Simulation summary

We ran r2SCAN+rVV10, against HSE06's band edges on a Na_Sr center in monoclinic Sr₂SiSe₄ (No. 4) and found that its dopant acceptor level above the valence-band top is 0.62 eV and its defect's deepest level, from the nearer band edge is 0.62 eV.

We ran r2SCAN meta-GGA on orthorhombic MgLi₂O₂ (No. 24) and found that its calculated least direct gap is 4.69 eV.

We ran our DFT code (LDA, charged gate) on Br|Ge4|Cl at −0.7% strain with 10×10¹² electrons per cm² and found that its Stark shift of the gap is -22 meV and its gate voltage is 0.0796 V.

We ran r2SCAN meta-GGA on a (310) slab of cubic Nb₃NaO₃ (No. 221) and found that its surface energy is 1.1 J/m2.

We ran HSE06 hybrid DFT on Bi5NbO8(AsO4)2 (P2) and found that its calculated least direct gap is 2.41 eV.

When orthorhombic cesium calcium iodide (No. 62) is calculated with HSE06 hybrid DFT, the calculated band gap is 5.1 eV.

When Tl2C2O5 (C2/c) is calculated with r2SCAN+rVV10, the energy of formation is -1.3 eV/atom.

We ran r2SCAN meta-GGA on Gd2Pt6H (R3m) and found that its energy of formation is -0.9 eV/atom.

When Te impurity in Si (thickness 4 µm, doping 1e15 cm⁻³) is calculated with VASP (PBE, full mesh), the first level above the valence edge is 0.518 eV, the last level's depth under the conduction edge is 0.352 eV and the log10 of the dark current is -16.8 A/cm².

When Nb-doped MoS₂ (10^19.4 cm⁻³) grown at 800 °C with an anion share of 0.7 is calculated with VASP (PBEsol), the log10 of the holes per cm³ is 18.90, the acceptor level is 0.0980 eV, the log10 of the solubility per cm³ is 20.71 and the supersaturation is -0.713 eV.

We ran a hybrid's calculation of manganese's light (HSE06 ΔSCF on r2SCAN+U's structure, scaled to measurement) on tetragonal ordered Ba₀.₅Ca₀.₅N₂O₆ (No. 82) and found that its energy of Mn²⁺'s emission is 2.18 eV.

When hexagonal AlRuU (No. 189) is calculated with DFT (PBE), the volume is 18 Å³/atom.

We ran HSE06 hybrid DFT on orthorhombic InSrS₂F (No. 59) and found that its calculated band gap is 1.8 eV.

When a (112) slab of tetragonal PtS (platinum(II) sulfide) (No. 131) is calculated with r2SCAN+rVV10, the surface energy is 1.4 J/m2.

We ran r2SCAN meta-GGA on the (10-13) surface of Hg3Te2 (P-3m1) (remark: perhaps lowered by a distortion) and found that its surface energy is 0.0 J/m2.

When CoRh3O6 (P21) is calculated with r2SCAN meta-GGA, the volume is 10 Å³/atom.

When monoclinic AlSrK₃O₄ (No. 5) is calculated with DFT (PBE), the density is 2.49 g/cm³, the energy above competing phases is 145 meV/atom and the cohesive energy is 4.22 eV/atom.

We ran our DFT code (r2SCAN) on the TiN/HfO₂ (2.75 nm)/SiO₂ (0.4 nm) stack with 2 Al in the cap plane, 3 vacancies in the oxygen plane and 4 vacancies in the contact plane and found that its threshold voltage is 0.510 V, its log10 of the gate leakage is -7.72 A/cm², its channel charge is 2.94 10¹²/cm² and its effective work function is 4.71 eV.

We ran HSE06 defect energies in mass-action equilibrium on Cu2O, doped with 10^18 cm⁻³ Na, grown at 880 °C with anion share 0.4 and found that its log10 of the compensating charge per cm³ is 13.93.

We ran r2SCAN+rVV10 on stishovite (silica) (No. 136) and found that its density is 4.29 g/cm³, its energy above competing phases is 93 meV/atom and its cohesive energy is 6.47 eV/atom. In experiments on it, the density is 4.29 g/cm³ (stishovite, quenched, zero pressure) and the cohesive energy is 1809.7 kJ/mol (stishovite, 298 K, enthalpy of atomisation from thermochemical data).

When rhombohedral AmBaO₂ (No. 166) is calculated with r2SCAN meta-GGA, the energy of formation is -2.8 eV/atom.

When a (101) slab of tetragonal PdCaH₂ (No. 123) is calculated with r2SCAN meta-GGA, the work function is 3.1 eV.

When antiperovskite RhMn₃N is calculated with r2SCAN meta-GGA, the net moment is 0.0 μB/atom.

When fluorite-type barium bromide (No. 225) is calculated with r2SCAN+U, at the excited state's structure, the depth of Eu²⁺'s 5d level below the conduction band is 1.12 eV.